DFT results

Crystal	Space group	Case	Theory	Remark	Result	experiment
CrRh₃	Pm3̄m, no. 221	-	LDA	-	net spin moment 0.26 μB/atom	-
Zn3SeTe2	Imm2	-	PBE	-	calculated density 5.347 g/cm3; mean distance to the closest neighbouring atom 2.554 angstrom; lattice parameter along the a axis 4.274 angstrom; cell parameter along the b axis 12.80 angstrom; lattice parameter c 6.019 angstrom; ⟨d⟩ from the Zn site to its 4 NNs 2.614 angstrom	-
Ba3FeO4F	I4/mcm	-	r²SCAN	-	net spin moment 0.00 μB/atom	-
C₃Nb₂Ta₃Ti	Cm, no. 8	-	r²SCAN	-	formation energy -0.70 eV per atom	-
CaMgTe₄	P2₁/c, no. 14	-	PBE	-	lattice parameter along the a axis 7.384 angstrom; cell parameter along the b axis 7.320 angstrom; lattice parameter c 7.340 angstrom; calculated density 4.813 g/cm3; mean distance to the closest neighbouring atom 2.887 angstrom; conventional-cell β 91.70 °	-
Ag₁₂Al₄Gd₆Pt	Im3̄m, no. 229	-	PBE+U	-	largest atomic spin magnetic moment 6.990 μB	-
CdAl2SnO6	P-6m2	-	PBEsol	-	calculated band-gap energy 0.00 eV	-
antifluorite Mg2Sn	Fm-3m	-	r²SCAN	-	volume 25.8 Å³ per atom	volume 25.73 Å³/atom (diffraction)
CsK3Se6	Cm	-	PET-MAD-S 1.6 (machine-learned potential)	without LO-TO splitting	highest-frequency Γ mode without LO–TO splitting 258 1/cm	-
Ca2GaVO6	Fm-3m	-	r²SCAN	-	largest atomic spin magnetic moment 0.000 μB	-
Cd3SSeTe	P3m1	-3% biaxial strain in the (11-20) plane	PBEsol	-	out-of-plane strain ε_⊥ for the (112̄0) orientation 3.206 %	-
BaO₄VZn	I4mm, no. 107	pressurized to 2.5 GPa	PET-OMat-S (machine-learned potential)	-	volume 14.7 Å³ per atom	-
STeTi	-	freestanding sheet, uniaxially strained in-plane by +0.75%, normal to a shortest lattice vector	PBEsol	-	lattice parameter along the a axis 3.408 angstrom; cell parameter along the b axis 6.133 angstrom; mean distance to the closest neighbouring atom 2.517 angstrom; separation of the outermost nuclei along the surface normal 3.763 angstrom; distance from titanium to the closest atom in its first coordination shell 2.403 angstrom; maximum first-shell Ti–neighbour separation r_max 2.412 angstrom	-
HfNTi	Cmmm, no. 65	uniaxial [100] strain of -0.5%	r²SCAN	-	volume 13.7 Å³ per atom	-
C38-type AlGeMn	-	uniaxial [001] strain of -1%	PBE	-	DOS within ~0.2 eV of E_F 0.486 states/eV per atom; DOS spin polarization near E_F -32.20 %; largest atomic spin magnetic moment 1.958 μB	unstrained AlGeMn (Cu2Sb type, P4/nmm): ordered moment 1.7 μB (for Mn, M(I) site)
Cl₃CsPb	Pnma, no. 62	-	r²SCAN	-	calculated band-gap energy 3.68 eV	-
S₃Zr	P2₁/m, no. 11	(001) in-plane biaxial strain of -1%	HSE06@PBE	-	calculated direct gap E_g,dir 2.132 eV	unstrained S3Zr (ZrSe3 type, P21/m): smallest direct gap 2.57 eV (single crystal, E perpendicular to b, optical absorption)
Al₄GaInSb₆	P3m1, no. 156	(0001) in-plane biaxial strain of +0.8%	PET-OMat-S (machine-learned potential)	-	volume 31.6 Å³ per atom	-
La₂Mn₂O₉Sn	C2/m, no. 12	-	PBE+U	-	lattice parameter along the a axis 17.18 angstrom; cell parameter along the b axis 6.135 angstrom; lattice parameter c 7.621 angstrom; conventional-cell β 112.7 °	-
zinc-blende OZn	-	(111) in-plane biaxial strain of +2%	PBE	-	lowest zone-center optical phonon frequency (negative if imaginary) 340.6 1/cm	-
F₂NNa₄P	P3m1, no. 156	-	PET-MAD-S 1.6 (machine-learned potential)	-	lowest zone-center optical phonon frequency (negative if imaginary) 16.92 1/cm	-
cristobalite-like BO₄P	-	+2.25% biaxial strain in (001), no Poisson relaxation	HSE06@PBE	-	calculated direct gap E_g,dir 9.471 eV	-
CCaN₂	R3̄m, no. 166	uniaxial [112̄0] strain of +2.4%	SCAN	-	calculated direct gap E_g,dir 4.672 eV	-
ordered Zr₀.₅Hf₀.₅O₂	P2₁/c, no. 14	uniaxial [001] strain of -2.25%	PBEsol	-	lowest zone-center optical phonon frequency (negative if imaginary) 82.90 1/cm	-